crystal	space group	case	theory	remark	result	measured
ordered Cd0.6Mg0.4Te	Imm2, no. 44	-	r2SCAN	without LO-TO splitting	highest zone-center phonon frequency 263 cm-1	-
K3RbLi2Bi2	Pm, no. 6	-	PBEsol	-	mean electron effective mass 0.09 m_e	-
AlSe2	P-1	-	r²SCAN+D3(BJ)	-	computed band gap 1.27 eV	-
MgCa2F6	P-31m, no. 162	+3% axial strain along [0001] at fixed cross-section	PBEsol	-	lowest optical phonon at the zone centre (negative if imaginary) -39.23 cm⁻¹; mean electronic relative permittivity 2.165; long-wavelength refractive index (mean over directions) 1.471; birefringence (extraordinary less ordinary index) -0.042	-
tetragonal SiS2	I-42d, no. 122	under uniaxial strain of +0.75% in the [110] direction	r2SCAN	-	energy relative to the unstrained cell 0.091 meV/atom; uniaxial stress, positive in tension 0.225 GPa	-
Pb2MgSnTe4	R3m, no. 160	(11-20) in-plane biaxial strain of +1%	r2SCAN	without LO-TO splitting	highest zone-center phonon frequency 198 cm-1	-
SrNb2O6	C2/m, no. 12	-	HSE06	-	volume 14.7 Å³/atom	SrNb2O6 (P21/c): volume = 13.18 Å³/atom (diffraction)
NiSn2	Pnnm, no. 58	-	AM05	-	formation energy -0.19 eV/atom	-
HfAgNiCu	Pmmm	-	MS-PBEl	-	formation energy -0.04 eV/atom	-
NaLiS	F-43m	-	PET-OMAD-S (machine-learned potential)	-	longitudinal speed of sound in a polycrystal 5.772 km/s; transverse speed of sound in a polycrystal 2.547 km/s; elastic Debye temperature 318.7 K	-
TiRu2RhAl2	Cmmm, no. 65	-	HSE06	-	formation energy -1.10 eV/atom	-
ordered Ge0.125Si0.875	Pmm2, no. 25	-	PBEsol	without LO-TO splitting	highest zone-center phonon frequency 501 cm-1	-
Hf3InN	Pmmm, no. 47	-	SCAN	-	density of states within about 0.2 eV of the Fermi level 0.595 states/eV per atom	-
orthorhombic CuGeO3	-	(001) in-plane biaxial strain of +0.5%	rVV10	not the ground state; without LO-TO splitting	highest zone-center phonon frequency 783 cm-1	unstrained CuGeO3 (orthorhombic, Pmma): highest zone-centre phonon = 880 cm⁻¹ (powder, 300 K, FT-Raman spectroscopy)
Co4Ni2Al3In3	I4/mmm	-	BEEF-vdW	-	density of states within about 0.4 eV of the Fermi level 0.603 states/eV per atom; spin polarisation near the Fermi level 2.48 %; largest spin moment on one atom 0.585 μB; energy of mixing from Co2NiAl3 and Co2NiIn3 in the P4/mmm structure 91.74 meV/atom	-
ordered AgCl0.75Br0.25	I-42m, no. 121	+1.5% axial strain along [001] at fixed cross-section	HSE06	-	computed band gap 2.65 eV	-
Rb2WOCl5	I4mm, no. 107	+1.5% axial strain along [001] at fixed cross-section	PBEsol	without LO-TO splitting	highest zone-center phonon frequency 949 cm-1	-
CaLaAuIn	F-43m	-	SCAN	-	density of states within about 0.2 eV of the Fermi level 0.546 states/eV per atom; mean Fermi velocity 5.684 10⁵ m/s	-
La3ScO6	R-3, no. 148	-	MACE-MPA-0 (machine-learned potential)	-	volume 16.6 Å³/atom	-
ordered Sn0.2Ge0.7Si0.1	Imm2, no. 44	-	GFN1-xTB (tight binding)	-	volume 25.4 Å³/atom	-
D019 Ti3Ga	P63/mmc, no. 194	-	MACE-MPA-0 (machine-learned potential)	without LO-TO splitting	highest zone-center phonon frequency 223 cm-1	-
ordered AlP0.4As0.6	R3m, no. 160	-	PET-MAD-S 1.6 (machine-learned potential)	-	elastic constant C44 37.39 GPa; Poisson's ratio (Hill average) 0.253; Vickers hardness (empirical estimate) 6.427 GPa; longitudinal speed of sound in a polycrystal 6.354 km/s; transverse speed of sound in a polycrystal 3.652 km/s; elastic Debye temperature 431.4 K	-
ScVO4	P2/c	-	HSE06	-	computed band gap 3.38 eV	ScVO4 (I41/amd): optical gap = 3.49 eV (77 K, lowest band of the luminescence excitation spectrum)
Co3NiV2Si6	Fmm2, no. 42	-	r2SCAN	-	density 5.418 g/cm³; mean distance to the nearest neighbour 2.315 Å; lattice constant a 7.541 Å; lattice constant b 7.559 Å; lattice constant c 10.88 Å; mean distance from Co to its 8 nearest neighbours 2.321 Å	-